First-principles data

| Crystal | Symmetry | Case | expt. | Method | Remark | Result |
|---|---|---|---|---|---|---|
| NaO2Br | P21/c | Cl substituting for Br, 12.5% Cl | - | r²SCAN50 | - | calculated max. energy gap near EF 7.056 eV; calculated HOMO-LUMO gap 7.056 eV |
| Ruddlesden-Popper Sr3Mn2O7 | - | V_Sr (q = 0) (12-fold site), 48-atom simulation cell | - | CAM-B3LYP | not the ground state | calculated max. energy gap near EF 3.609 eV; calculated HOMO-LUMO gap 3.609 eV; net spin magnetic moment per cell 22 μB; maximum site-projected spin moment 2.805 μB |
| Cs2CoS2F | P-3m1 | - | - | GW (G0W0@r²SCAN) | - | calculated max. energy gap near EF 1.721 eV; calculated HOMO-LUMO gap 1.721 eV |
| Ba2ThCu2S5 | C2/m | - | band gap = 1.86 eV (single crystal, single-crystal optical measurement) | r2SCAN | - | calculated max. energy gap near EF 1.102 eV; calculated HOMO-LUMO gap 1.102 eV |
| Pb2CdO2I2 | - | F_O in a sheet, substituted fraction x = 1/10 | - | r2SCAN | - | calculated max. energy gap near EF 2.976 eV; calculated HOMO-LUMO gap 0.000 eV |
| YF3 | P-3c1, trigonal | - | - | LDA (VWN) | - | calculated max. energy gap near EF 7.566 eV; calculated HOMO-LUMO gap 7.566 eV |
| K2CuSb | Cmcm | - | - | HSE06 | - | calculated max. energy gap near EF 1.744 eV; calculated HOMO-LUMO gap 1.744 eV |
| Be2Zn4SSe5 | P3m1 | - | - | HSE06 | - | calculated max. energy gap near EF 2.866 eV; calculated HOMO-LUMO gap 2.866 eV |